Computed values

| Compound | Symmetry | Case | Functional | Remark | Result | observed |
|---|---|---|---|---|---|---|
| TiAu | No. 221 | in the unit cell of TiPt | PBE | doubtful | net spin moment 0.34 μB/atom | - |
| C | No. 227 | ε_biax = +1.2% in the (001) plane | AM05 | - | calculated VBM–CBM gap 3.63 eV | unstrained C (diamond, Fd-3m): band gap = 5.48 eV (298 K) |
| Mg₂LaTaO₆ | No. 148 | - | PW91 | - | ΔE_f -3.09 eV/atom | - |
| Co₃InO₆ | No. 146 | - | LDA | - | calculated VBM–CBM gap 0.37 eV | - |
| Pt2Mo-type VNi₂ | - | - | rev-vdW-DF2 | - | electronic density of states near the Fermi level (within about 0.2 eV) 0.868 states/eV per atom; average Fermi velocity 3.486 10⁵ m/s | - |
| cotunnite-type CaF₂ | - | - | PBEsol | - | average electron effective mass 0.54 m0 | - |
| NbPtSe₂Te₂ | No. 156 | - | PBE | - | electronic density of states near the Fermi level (within about 0.2 eV) 0.500 states/eV per atom | - |
| InAl3P2As2 | Fmm2 | - | GFN1-xTB (tight binding) | - | cell volume per atom 22.5 Å^3/atom | - |
| Bi₂Te₂Se | - | two-dimensional structure, in-plane ε_xx = ε_yy = +1% | HSE06@PBE | - | calculated minimum direct energy gap 1.746 eV | - |
| MgZnCl₄ | No. 65 | - | SevenNet-l3i5 (machine-learned potential) | - | cell volume per atom 22.3 Å^3/atom | - |
| tetragonal PrVO₄ | No. 141 | - | PBE+U | - | unit-cell edge length a 7.484 Å; c-axis length 6.537 Å | a = 7.364, c = 6.466 Å (zircon, 300 K, neutron powder diffraction) |
| Ga2AlP3 | P3m1 | +2% biaxial strain in the (0001) plane | PBEsol | - | ΔE vs. the undeformed cell 9.038 meV atom⁻¹; mean in-plane stress (negative in compression) 3.598 GPa | - |
| Ba₂CaV₂O₈ | No. 166 | - | PBE+U | - | unit-cell edge length a 5.813 Å; c-axis length 20.84 Å | - |
| Hf₃ZrO₈ | No. 1 | +1.5% (001) biaxial strain, out-of-plane dimension fixed | MACE-MPA-0 (machine-learned potential) | - | ΔE vs. the undeformed cell 8.231 meV atom⁻¹; mean in-plane stress (negative in compression) 7.490 GPa | - |
| L11 CoPt | - | - | MACE-MPA-0 (machine-learned potential) | - | total energy with respect to the CsCl structure type -115.6 meV atom⁻¹ | - |
| ZrTa₃C₄ | No. 166 | - | vdW-DF | - | electronic density of states near the Fermi level (within about 0.2 eV) 0.298 states/eV per atom | - |
| Sn₄S₃Se₃Te₂ | No. 156 | in the unit cell of Mo₄S₃Se₃Te₂ | PBE+D3(BJ) | - | electronic density of states near the Fermi level (within about 0.4 eV) 0.455 states/eV per atom | - |
| Au₂In₆Sn | No. 164 | P3m1 ordering, 33% unlike pairs | r2SCAN | - | cell volume per atom 25.8 Å^3/atom | - |
| zinc-blende CdTe | F-43m | +1% biaxial strain in the (110) plane | Stillinger-Weber (force field) | - | cell volume per atom 34.9 Å^3/atom | unstrained CdTe (F-43m): volume = 34.01 Å³/atom (diffraction) |
| Te | No. 221 | - | PBE | doubtful | VRH shear modulus G 7.57 GPa; polycrystalline Young's modulus (Hill) 21.63 GPa; elastic modulus C11 77.22 GPa; elastic modulus C12 36.99 GPa | Te (P3121): Young's modulus = 41.2 GPa (291 K); Te (trigonal, P3121): shear modulus = 16 GPa |
| Mg2SSe | P4/mmm | - | r2SCAN | - | average electron effective mass 0.32 m0 | - |
| ScYAl₂N₄ | No. 10 | ε_biax = -3% in the (010) plane | PBEsol | - | ΔE vs. the undeformed cell 29.57 meV atom⁻¹; mean in-plane stress (negative in compression) -15.40 GPa | - |
| BaHCl | P63/mmc | - | PBEsol | - | cell volume per atom 22.2 Å^3/atom | BaHCl (P4/nmm): volume = 23.32 Å³/atom (diffraction) |
| Pd | Fm-3m | - | PBE | - | theoretical density 11.52 g/cm3; mean nearest-neighbour distance 2.789 Å; unit-cell edge length a 3.945 Å; ⟨d⟩ from the Pd site to its 12 NNs 2.789 Å | density = 12 g/cm³ (cubic, 293 K), a = 3.89 Å (fcc, 298 K) |
| In₆NAs₅ | No. 156 | - | GFN1-xTB (tight binding) | without LO-TO splitting | highest phonon wavenumber at q = 0 (without LO–TO splitting) 434 cm^-1 | - |
| CdSb₂ | No. 11 | - | PBE+D3 | doubtful | electronic density of states near the Fermi level (within about 0.2 eV) 0.383 states/eV per atom | - |
| MoCoNiSi₆ | No. 107 | ε_biax = +3% in the (001) plane | LDA | - | electronic density of states near the Fermi level (within about 0.2 eV) 0.387 states/eV per atom | - |
| Pb₂HfTiO₆ | No. 99 | - | mBJ | - | calculated VBM–CBM gap 2.41 eV | - |
| AlVRe₂ | No. 216 | uniaxial [001] strain of +3% | PBE | - | DOS(E_F) 0.907 states/eV per atom; average Fermi velocity 3.777 10⁵ m/s | - |
| Mg₂Lu | No. 194 | - | WC | without LO-TO splitting | highest phonon wavenumber at q = 0 (without LO–TO splitting) 233 cm^-1 | - |
| Cd₂SSe | No. 156 | - | PBEsol | without LO-TO splitting | highest phonon wavenumber at q = 0 (without LO–TO splitting) 264 cm^-1 | - |
| Li | No. 229 | starting from a body-centered cubic lattice | PBEsol | - | electronic density of states near the Fermi level (within about 0.4 eV) 0.483 states/eV per atom; VRH shear modulus G 4.18 GPa; polycrystalline Young's modulus (Hill) 11.36 GPa; elastic modulus C11 14.50 GPa; elastic modulus C12 13.05 GPa; elastic modulus C44 10.71 GPa | shear modulus = 4.2 GPa (β (bcc, A2)), Young's modulus = 12 GPa, C11 = 13.5 GPa (cubic, single crystal, 298 K, adiabatic), C12 = 11.44 GPa (bcc, single crystal, 298 K), C44 = 9.6 GPa (single crystal) |